Compound & Space group & Method & Result & expt. \\
\hline
V3Te & Pm-3n & r²SCAN & reflectance (450 nm) 66 %; reflectance (550 nm) 64 %; reflectance (633 nm) 66 %; reflectance (650 nm) 65 % & - \\
LaSbO4 & C2/c & r²SCAN & electron density of states mass 0.48 m_e; effective density of conduction states at 300 K 8.3e+18 per cm³; distance to the next conduction band 0.94 eV; hole mass 3.0 m_e; hole density of states mass 6.1 m_e; effective density of valence states at 300 K 3.7e+20 per cm³ & - \\
YBiO2Br2 & P4mm & r2SCAN+rVV10 shifted to the HSE06 gap & refractive index at 589 nm (across c) 2.36; refractive index at 589 nm (along c) 2.22 & - \\
ScAuSi & P-62m & r²SCAN & resistivity times mean free path along worst axis 97.4 ×10⁻¹⁶ Ω m² & - \\
cobalt pyroarsenate (Co2As2O7) & Cm & r2SCAN+U & electrons per atom (filled shells, O 2p) 5.1; band centre from the valence band top (filled shells, O 2p) -3.35 eV & - \\
Cu8ZnAl4 & Pmm2 & r²SCAN & mean Bader charge (Cu) -0.76 e; mean Bader charge (Zn) 0.03 e; mean Bader charge (Al) 1.52 e & - \\
CsAcPdO3 & C2/m & r²SCAN & nearest neighbours (Pd–O) 2.04 Å; nearest neighbours (Ac–O) 2.50 Å; nearest neighbours (Cs–O) 3.01 Å & - \\
Nb2SiTe4 & P-1 & r2SCAN+rVV10 & theoretical least direct gap 0.45 eV; theoretical band gap with spin-orbit coupling 0.17 eV & Nb2SiTe4 (monoclinic layered, P21/c): band gap = 0.39 eV (77 K, scanning tunnelling spectroscopy) \\
FeAlO3 & Pnma & HSE & sizes of the largest moments within atomic spheres (Fe) 3.96 μB & - \\
C13H11Cl2NO2S & P-1 & r2SCAN+rVV10 & electrons per atom (filled shells, C 2p) 2.8; band centre from the valence band top (filled shells, C 2p) -4.65 eV; electrons per atom (filled shells, H 1s) 0.7; band centre from the valence band top (filled shells, H 1s) -5.51 eV; electrons per atom (filled shells, O 2p) 4.8; band centre from the valence band top (filled shells, O 2p) -3.63 eV & - \\
K2TcI4Br2 & C2/m & r2SCAN+rVV10 & electrons per atom (filled shells, Br 4p) 5.4; band centre from the valence band top (filled shells, Br 4p) -2.30 eV & - \\
SiAs4Te7 & P-3m1 & r2SCAN+rVV10 shifted to the HSE06 gap & theoretical onset above band gap 0.04 eV; onset of direct absorption at 10 per μm 0.50 eV; direct absorption at 589 nm 130 per μm; efficiency of an ideal solar cell 0.5 μm thick by direct absorption 6.4 % & - \\